First-principles data

[rigid-ion Morse (force field)] SrZrO3 (space group Pnma), -1% biaxial strain in the (001) plane: average volume per atom = 13.9 Å³/atom [experiment: unstrained SrZrO3 (Pnma): volume 13.79 Å³/atom (diffraction)]
[r2SCAN] NaInSnF6 (space group P312, No. 149), +0.5% biaxial strain in the (0001) plane: average volume per atom = 18.1 Å³/atom
[GFN1-xTB (tight binding)] In5P4Sb (space group I-4m2, No. 119), -1% biaxial strain in the (001) plane: average volume per atom = 27.7 Å³/atom
[WC] BaAlCu2 (space group R3m, No. 160): average volume per atom = 22.4 Å³/atom
[CHGNet 0.3.0+D3(BJ) (machine-learned potential)] zirconium diselenide (ZrSe2) (space group R-3m, No. 166), at 4 GPa: average volume per atom = 22.8 Å³/atom
[HSE06] CdHg2In3Sb3O3 (space group Cm, No. 8): average volume per atom = 30.7 Å³/atom
[PET-OMAD-S (machine-learned potential)] Zr2AlIn (space group Pmmm, No. 47): average volume per atom = 20.0 Å³/atom
[r2SCAN+rVV10] HPbSeCl (space group C2/m, No. 12), +3% biaxial strain in the (001) plane: average volume per atom = 24.7 Å³/atom